{"formula": "KMgSbCl6", "sg": "P312", "case": "Ge substituting for Sb, 16.7% Ge", "xc": "HSE06 hybrid DFT", "calculated max. energy gap near EF [eV]": 2.317, "calculated energy of the lowest unoccupied state relative to the highest occupied state [eV]": 1.095, "total magnetic moment per cell [μ_B]": 1, "largest local spin magnetic moment μ_spin [μ_B]": 0.295}
{"formula": "In4GaAl3Sb8", "sg": "P1, No. 1", "xc": "DFT (PBEsol)", "cell parameter a [Å]": 4.477, "unit cell dimension b [Å]": 7.743, "cell length c [Å]": 15.49}
{"formula": "TaMo3W4B4", "sg": "Amm2, No. 38", "xc": "HSE12s+SOC", "calculated VBM–CBM gap [eV]": 0.00}
{"formula": "HfMoSb4", "sg": "Cm, No. 8", "case": "(010) slab, d_slab = 9.0 Å", "xc": "DFT (PBEsol)", "surface energy γ [J m⁻²]": 1.35}
{"formula": "B2 MnPd", "sg": "Pm-3m, No. 221", "measured": "a = 3.15 Å (diffraction)", "xc": "r2SCAN meta-GGA", "remark": "not the ground state", "cell parameter a [Å]": 3.112}
{"formula": "GeSi6", "sg": "R-3m, No. 166", "case": "Sn-on-Ge substitution, 1 in every 8 substituted", "xc": "DFT (PBEsol)", "calculated max. energy gap near EF [eV]": 0.324, "calculated energy of the lowest unoccupied state relative to the highest occupied state [eV]": 0.324}
{"formula": "chalcopyrite CuInTe2", "case": "Co-on-Cu substitution, 1 in every 8 substituted", "xc": "PET-OMat-S (machine-learned potential)", "substitutional energy [eV]": 0.84}
{"formula": "L12 TaCo3", "sg": "Pm-3m", "case": "Cr substituting for Ta, 1 in 8", "xc": "MACE-MPA-0 (machine-learned potential)", "substitutional energy [eV]": 1.41}
{"formula": "SnZnSSe", "sg": "P3m1, No. 156", "case": "nanosheet, 2-layer-thick film", "xc": "HISS", "remark": "doubtful", "electron band mass [m_0]": 0.56}
{"formula": "SrYSb", "sg": "I4/mmm, No. 139", "case": "(100) slab, d_slab = 9.5 Å", "xc": "DFT-LDA", "calculated VBM–CBM gap [eV]": 0.00}
{"formula": "Ag3Al5", "sg": "P2/m, No. 10", "case": "neutral Al vacancy (next to 4 Ag and 8 Al), silver-rich, 32 atoms/cell", "xc": "optB88-vdW", "remark": "doubtful: it includes the strain energy of another functional's geometry", "formation energy E_f [eV]": 0.35}
{"formula": "YMoN3", "sg": "P21/m, No. 11", "xc": "TASK", "electron band mass [m_0]": 0.78}
{"formula": "MoBr4", "sg": "C2/m, No. 12", "case": "neutral Mo vacancy, molybdenum-rich, 30 atoms/cell", "xc": "rVV10", "remark": "doubtful: the cell, or its vacuum, may be too small for this result", "formation energy E_f [eV]": 2.88}
{"formula": "OsTe2", "sg": "Pnnm", "case": "(100) surface, 10.5 Å film", "xc": "HISS", "WF [eV]": 4.71}
{"formula": "CuBC4N4", "sg": "P-43m, No. 215", "case": "Ni-on-C substitution, 1 in every 16 substituted", "xc": "r2SCAN+rVV10", "total magnetic moment per cell [μ_B]": 2, "largest local spin magnetic moment μ_spin [μ_B]": 0.773}
{"formula": "KAuO2", "sg": "Cmcm, No. 63", "measured": "KAuO2 (Pmmm): density 7.06 g/cm³ (X-ray powder diffraction)", "xc": "HSE06 hybrid DFT", "cell parameter a [Å]": 4.408, "unit cell dimension b [Å]": 11.99, "cell length c [Å]": 5.971, "density [g/cm³]": 5.639, "nearest-neighbor distance averaged over all atoms [Å]": 2.164, "minimum interatomic distance [Å]": 1.990}
{"formula": "SrY3Au4Al4", "sg": "Pm", "xc": "DFT (PBEsol)", "mean atomic volume [Å³/atom]": 20.9}
{"formula": "CrAl", "sg": "P4/nmm, No. 129", "case": "(110) slab, d_slab = 12.6 Å", "xc": "HSEsol", "WF [eV]": 4.67}
{"formula": "Hf3CuZn8", "sg": "Cm", "case": "neutral N interstitial, 36-atom cell, from the pure elements", "xc": "SOGGA", "remark": "doubtful: it includes the strain energy of another functional's geometry", "formation energy E_f [eV]": -1.18}
{"formula": "CdZnSSe", "sg": "Pm, No. 6", "measured": "Cd0.5Zn0.5S0.5Se0.5 (wurtzite, P63mc): band gap 2.45 eV (film, 300 K, optical transmission)", "xc": "DD-PBE0", "calculated max. energy gap near EF [eV]": 1.919, "calculated energy of the lowest unoccupied state relative to the highest occupied state [eV]": 1.919}
{"formula": "Zr2MoRh", "sg": "Fm-3m, No. 225", "case": "neutral Zr antisite on the Rh site, 32-atom simulation cell, with respect to the elemental phases", "xc": "r2SCAN-L", "formation energy E_f [eV]": 1.84}
{"formula": "Ba2UMnO6", "sg": "Fm-3m, No. 225", "case": "W-on-U substitution, 1 in every 4 substituted", "xc": "SOGGA", "substitutional energy [eV]": 3.12}
{"formula": "Ca2MgCoS4", "sg": "Pmm2, No. 25", "xc": "r2SCAN meta-GGA", "mean atomic volume [Å³/atom]": 20.5}
{"formula": "Y2Mo2Ge2C", "case": "(100)-oriented film, thickness: approx. 9 Å, indexing: ordered cell", "xc": "BEEF-vdW", "WF [eV]": 3.69}